We ran LDA on ordered PbSnSe1.5Te0.5 (Pmmm, no. 47) and found that its energy of formation is -0.40 eV/atom. When ordered PbS0.6Se0.4 (Immm, no. 71) is calculated with HSE06 (remark: doubtful: it includes the strain energy of another functional's geometry), the energy of formation is -0.57 eV/atom. When Rb2NaZnF6 (Fm-3m, no. 225) is calculated with MS-PBEl (remark: doubtful: it includes the strain energy of another functional's geometry), the energy of formation is -2.29 eV/atom. When Ba2TiSnS6 (Fm-3m, no. 225) is calculated with HSE06, the energy of formation is -1.39 eV/atom. We ran LDA on BiSeI (C2/m, no. 12) (remark: doubtful: it includes the strain energy of another functional's geometry) and found that its energy of formation is -0.55 eV/atom. When BiSeI (Pnma) is measured, the formation enthalpy is -0.3548 eV/atom (powder, 298 K, EMF of concentration cells). We ran HSE06 on InZnGaAl2 (I4mm) (remark: doubtful: it includes the strain energy of another functional's geometry) and found that its energy of formation is 0.06 eV/atom. When AlNbO4 (F-43m, no. 216) is calculated with r2SCAN+D3(BJ)-ATM, the energy of formation is -2.95 eV/atom. We ran LDA on Sc5Y3N8 (P4mm, no. 99) (remark: doubtful: it includes the strain energy of another functional's geometry) and found that its energy of formation is -2.24 eV/atom. We ran rVV10 on ZrSnTi2Te8 (C2/m) and found that its energy of formation is -0.52 eV/atom. When MgCd2Zn3O6 (P3m1, no. 156) is calculated with r2SCAN, the energy of formation is -1.63 eV/atom. We ran LDA on Ta2WTi (Fm-3m) and found that its energy of formation is -0.03 eV/atom. When ScNi4Au (F-43m) is calculated with SevenNet-0 (machine-learned potential), the energy of formation is -0.40 eV/atom. We ran vdW-DF2 on Sr2Au4ZnAgAl4 (C2/m, no. 12) and found that its energy of formation is -0.58 eV/atom. We ran HSE06 on BaMgCd (P-6m2, no. 187) and found that its energy of formation is -0.19 eV/atom. When Cs2RbIrH6 (Fm-3m, no. 225) is calculated with LDA, the energy of formation is -0.50 eV/atom. We ran HSE06 on InGeSb (P6_3mc, no. 186) and found that its energy of formation is 0.10 eV/atom. When LaIrSiN (P4/nmm, no. 129) is calculated with HSE06, the energy of formation is -1.39 eV/atom. We ran LDA on CaHfN2 (P4/nmm) (remark: doubtful: it includes the strain energy of another functional's geometry) and found that its energy of formation is -1.74 eV/atom. We ran r2SCAN on Mg3Zn3S4Te2 (P3m1, no. 156) and found that its energy of formation is -1.02 eV/atom. When ordered In0.25Al0.5Ga0.25Sb (I-4, no. 82) is calculated with rSCAN (remark: doubtful: it includes the strain energy of another functional's geometry), the energy of formation is -0.27 eV/atom. When BaCd3Se4 (P63/mmc) is calculated with rVV10 (remark: doubtful: it includes the strain energy of another functional's geometry), the energy of formation is -0.82 eV/atom. We ran LAK on CoIn (Pm-3m, no. 221) and found that its energy of formation is 0.27 eV/atom. We ran MACE-MPA-0 (machine-learned potential) on InB3N2As2 (Amm2, no. 38) and found that its energy of formation is 0.15 eV/atom. We ran HSE06 on In4AlSb5 (I-4) and found that its energy of formation is -0.24 eV/atom.